Benchmark for Cu2GeSe3 (Cc)

Formation energy. Calculations give -0.25 eV/atom with SevenNet-l3i5 (machine-learned potential), -0.229 eV/atom with PET-OMAD-S (machine-learned potential), -0.272 eV/atom with vdW-DF2, -0.356 eV/atom with HSE, -0.227 eV/atom with DFT-LDA, -0.254 eV/atom with MACE-MPA-0 (machine-learned potential), -0.209 eV/atom with SevenNet-0+D3(BJ) (machine-learned potential), -0.294 eV/atom with r²SCAN, -0.241 eV/atom with PET-OMat-S (machine-learned potential), -0.284 eV/atom with r2SCAN+D3(BJ)-ATM, -0.229 eV/atom with GGA-PBEsol, -0.243 eV/atom with GGA-PBE and -0.292 eV/atom with PET-MAD-S 1.6 (machine-learned potential). Measurements give -173.9 kJ/mol, or -0.3004 eV/atom (formation enthalpy, powder, 298 K, EMF with a solid Cu+ electrolyte) and -170 kJ/mol, or -0.3 eV per atom (formation enthalpy, at 298 K, by electromotive force measurements).

Volume. Calculations give 21.21 Å³/atom with GGA-PBEsol, 21.55 Å³/atom with HISS, 21.2 Å³/atom with MACE-MPA-0+D3(BJ) (machine-learned potential), 21.28 Å³/atom with SevenNet-0+D3(BJ) (machine-learned potential), 22.22 Å³/atom with MACE-MPA-0 (machine-learned potential), 21.12 Å³/atom with PET-OMAD-S (machine-learned potential), 22.3 Å³/atom with PET-OMat-S (machine-learned potential), 21.85 Å³/atom with HSE, 21.55 Å³/atom with r²SCAN, 21.7 Å³/atom with PBE+D3(BJ), 22.34 Å³/atom with GGA-PBE, 20.55 Å³/atom with DFT-LDA, 21.26 Å³/atom with r2SCAN+D3(BJ)-ATM and 24.87 Å³/atom with vdW-DF2. In the lab it is 21.48 Å³/atom (293 K, diffraction).

Band gap. Calculations give 0.00 eV with DFT-LDA, 0.46 eV with HSE, 0.00 eV with vdW-DF2, 0.00 eV with PW91, 0.00 eV with GGA-PBEsol, 0.00 eV with GGA-PBE, 0.00 eV with AM05, 0.07 eV with r²SCAN, 1.13 eV with HISS, 0.00 eV with rev-vdW-DF2, 0.57 eV with sX-LDA, 0.59 eV with HSE12s and 0.00 eV with PBE+D3(BJ). Measurements give 0.81 eV (300 K, optical absorption edge).